First-principles data

Sc3AlO (Cmmm); LDA; cell volume per atom: 16.0 Å³/atom
Sc3GaO (Pmmm); SevenNet-l3i5 (machine-learned potential); cell volume per atom: 17.0 Å³/atom
KSrI3 (Cmcm); r2SCAN+rVV10+SOC; cell volume per atom: 42.7 Å³/atom
Lu3GaC (Pm-3m); PBEsol; cell volume per atom: 20.1 Å³/atom
Li2CdSnS4 (I-42m); PET-OMAD-S (machine-learned potential); cell volume per atom: 22.2 Å³/atom; vs measured: Li2CdSnS4 (Pmn21): volume 22.48 Å³/atom (296 K, diffraction)
V4RhAu3 (I4/mmm); optPBE-vdW; cell volume per atom: 15.1 Å³/atom
Mg2Ge2PN3 (C2); r²SCAN; cell volume per atom: 13.8 Å³/atom
rock-salt BaO, pressure: 8 GPa; r²SCAN; cell volume per atom: 19.5 Å³/atom
LaCdSi2 (P-3m1); PBEsol; cell volume per atom: 22.4 Å³/atom
MnRuAl (P4/nmm); rMS-RPBEl; cell volume per atom: 12.5 Å³/atom
HfPdIn2 (P4/mmm); r²SCAN; cell volume per atom: 19.4 Å³/atom
Pb2FeNbO6 (P4/mmm); PBEsol+U; cell volume per atom: 12.7 Å³/atom